{"compound": "cubic SnK₂Cl₆", "system": "+1% axial strain in the [111] direction", "method": "r2SCAN meta-GGA", "V/N [A^3/atom]": 27.9, "measured": "unstrained SnK2Cl6 (Fm-3m): volume = 27.45 Å³/atom (diffraction)"}
{"compound": "CuMgPBr", "space_group": "P4/mmm", "method": "PET-OMat-S (machine-learned potential)", "remark": "without LO-TO splitting", "highest phonon wavenumber at q = 0 (without LO–TO splitting) [cm^-1]": 293}
{"compound": "Nb₃Ta₃C₂P₄", "space_group": "P3̄m1", "method": "MACE-MPA-0 (machine-learned potential)", "remark": "without LO-TO splitting", "highest phonon wavenumber at q = 0 (without LO–TO splitting) [cm^-1]": 535}
{"compound": "rock-salt PbSe", "space_group": "Fm3̄m", "method": "DFT-LDA", "calculated band gap [eV]": 0.24, "measured": "band gap = 0.27 eV (approximate)"}
{"compound": "Co2GeSi", "space_group": "P21", "method": "PET-OMat-S (machine-learned potential)", "V/N [A^3/atom]": 11.7}
{"compound": "Pb2SeTe", "space_group": "P2/m", "system": "P2/m order", "method": "MACE-MPA-0 (machine-learned potential)", "V/N [A^3/atom]": 32.8}
{"compound": "AlFeLa₂O₆", "space_group": "P4/mmm", "method": "DFT-LDA", "remark": "doubtful", "maximum atom-resolved spin moment [μ_B]": 2.305}
{"compound": "face-centered cubic Ag", "method": "SCAN", "remark": "doubtful", "electronic density of states near the Fermi level (within about 0.2 eV) [states/eV per atom]": 0.258}
{"compound": "rutile IrO₂", "system": "-4.5% axial strain in the [001] direction", "method": "PET-OMat-S (machine-learned potential)", "V/N [A^3/atom]": 10.8, "measured": "unstrained IrO2 (P42/mnm): volume = 10.68 Å³/atom (diffraction)"}
{"compound": "Al₃P₂As", "space_group": "P3m1", "system": "in the unit cell of Ga₃P₂As", "method": "r2SCAN0", "calculated band gap [eV]": 2.89}
{"compound": "In₄PO₄I", "space_group": "C2/m", "system": "+3% strain along the [100] axis, no transverse cell relaxation", "method": "r2SCAN meta-GGA", "remark": "doubtful: the average over energy may be far from the value at the Fermi level itself, and can even change the other way", "electronic density of states near the Fermi level (within about 0.2 eV) [states/eV per atom]": 0.309}
{"compound": "ZrCu₂CaS₄", "space_group": "Pc", "system": "+3.6% (100) biaxial strain", "method": "DFT (PBE)", "calculated band gap [eV]": 0.68}
{"compound": "Fe₆V₇", "space_group": "R3̄m", "method": "DFT (PBE)", "remark": "doubtful: it includes the strain energy of another functional's geometry", "formation energy from the elements [eV atom⁻¹]": -0.08}
{"compound": "ordered NaBr₀.₇₅Cl₀.₂₅", "space_group": "Pm3̄m", "method": "PBEsol+D3", "formation energy from the elements [eV atom⁻¹]": -1.84}
{"compound": "AlGa₂As₃", "space_group": "Cm", "method": "MACE-MPA-0 (machine-learned potential)", "formation energy from the elements [eV atom⁻¹]": -0.40}
{"compound": "ordered AlSe₀.₇₅S₀.₂₅", "space_group": "P3m1", "system": "+0.8% (0001) biaxial strain", "method": "PBE+D3(BJ)", "calculated band gap [eV]": 1.19}
{"compound": "Al2PAs", "space_group": "Pmn21", "method": "GFN1-xTB (tight binding)", "lowest q = 0 optical phonon frequency ν_opt (minus sign if imaginary) [cm^-1]": 63.46}
{"compound": "ordered Sn₀.₁₂₅Si₀.₈₇₅", "space_group": "P4̄3m", "method": "DFT-LDA", "V/N [A^3/atom]": 21.4}
{"compound": "YCr2B6", "space_group": "Immm", "method": "SevenNet-l3i5 (machine-learned potential)", "V/N [A^3/atom]": 9.2}
{"compound": "VRb₂F₇", "space_group": "Pmmn", "method": "r2SCAN meta-GGA", "maximum atom-resolved spin moment [μ_B]": 0.000}
{"compound": "Th₂AsO₂I", "space_group": "P4mm", "method": "DFT (PBEsol)", "remark": "without LO-TO splitting", "highest phonon wavenumber at q = 0 (without LO–TO splitting) [cm^-1]": 456}
{"compound": "1T-HfS₂", "space_group": "P3̄m1", "system": "-2% axial strain in the [11̄00] direction", "method": "PBE+D3(BJ)", "unit-cell parameter a [Å]": 3.548, "lattice parameter c [Å]": 5.772, "crystallographic density D_x [g/cm3]": 6.327, "average nearest-neighbor distance [Å]": 2.520, "shortest Hf–neighbor distance in the first coordination shell [Å]": 2.520, "maximum first-shell Hf–neighbour separation r_max [Å]": 2.535, "measured": "unstrained HfS2 (hexagonal, P-3m1): a = 3.63, c = 5.86 Å, density = 6.03 g/cm³ (theoretical density)"}
{"compound": "Cu₂RbKO₃", "space_group": "R3̄m", "method": "DFT (PBE)", "lowest q = 0 optical phonon frequency ν_opt (minus sign if imaginary) [cm^-1]": -137.4}
{"compound": "Mo₂WNbS₈", "space_group": "Pmm2", "system": "-3% strain along the [010] axis, no transverse cell relaxation", "method": "r2SCAN meta-GGA", "calculated band gap [eV]": 0.00}
{"compound": "GaAl₂As₃", "space_group": "I4̄m2", "system": "+3% (110) biaxial strain", "method": "DFT (PBE)", "direction-averaged hole mass m_h (harmonic mean) [m_0]": 0.128, "strain energy [meV/atom]": 13.23, "⟨σ_∥⟩ (tension positive) [GPa]": 2.895}
{"compound": "GeSi3O8", "space_group": "Immm", "system": "-1.5% biaxial strain in the (010) plane", "method": "DFT (PBEsol)", "remark": "without LO-TO splitting", "highest phonon wavenumber at q = 0 (without LO–TO splitting) [cm^-1]": 944}
{"compound": "GaAlNBi", "space_group": "Pmm2", "method": "PET-MAD-S 1.6 (machine-learned potential)", "bulk modulus B [GPa]": 73}
{"compound": "W₂CdZnO₈", "space_group": "P2", "system": "+1.6% strain along the [100] axis, no transverse cell relaxation", "method": "r2SCAN meta-GGA", "remark": "doubtful", "direction-averaged hole mass m_h (harmonic mean) [m_0]": 1.718}
{"compound": "Ga₃PAs₂", "space_group": "I4̄m2", "system": "in the unit cell of Al₃PAs₂", "method": "DFT (PBE)", "remark": "doubtful", "low-frequency dielectric constant": 15.2}
{"compound": "WTiCP", "space_group": "R3m", "system": "+3.6% (101̄0) biaxial strain", "method": "rev-vdW-DF2", "calculated band gap [eV]": 0.00}
{"compound": "GaCu₂ScO₄", "space_group": "P312", "method": "MACE-MPA-0 (machine-learned potential)", "formation energy from the elements [eV atom⁻¹]": -1.96}
{"compound": "wurtzite AlAs", "space_group": "P63mc", "method": "CHGNet 0.3.0 (machine-learned potential)", "V/N [A^3/atom]": 23.6, "measured": "AlAs (F-43m): volume = 22.67 Å³/atom (diffraction)"}